Cs2CaHgF6 (R3) by DFT-r2SCAN => shear modulus 10 GPa, Young's modulus 26 GPa
Sr2NdBiO6 (P21/c) by DFT-r2SCAN => volume 15.6 Å³ per atom [measured: volume = 15.40 Å³/atom (diffraction)]
NaSc24Sb6N21 (P-31m) by DFT-r2SCAN => volume 14.5 Å³ per atom
Mn6TiO8 (Fm-3m), (1 0 0) facet by DFT-r2SCAN => surface energy 0.78 J/m²
CsBaTa2O6F (P4/mmm), (0 0 1) facet by DFT-r2SCAN => ionization potential 4.02 eV
BaBe2As2 (I4/mcm), (0 0 1) facet by r²SCAN+rVV10 => surface energy 0.68 J/m²
ZrTi5N5 (Cm), (10-1) surface by DFT-r2SCAN => surface energy 1.66 J/m²
BeWN2 (P63mc) by DFT-r2SCAN => electronic permittivity by r2SCAN 10.27
Ga11AlO18 (P3) by r²SCAN+rVV10 => energy of formation -2.24 eV per atom
BeSi2CN2 (Cm) by DFT-HSE06 => energy of formation -0.92 eV per atom
TlGeTa2Te2 (P63/mmc) by r²SCAN+rVV10 (remark: the magnetic order is undecided) => largest atomic moment 0.26 μB, magnetisation 0.00 T, size of the spin polarisation at Fermi level 0.00 %, lead of parallel spins over the best other order -2.2 meV per magnetic atom
MoCrAl4 (F222) by DFT-r2SCAN => calculated band gap 0.00 eV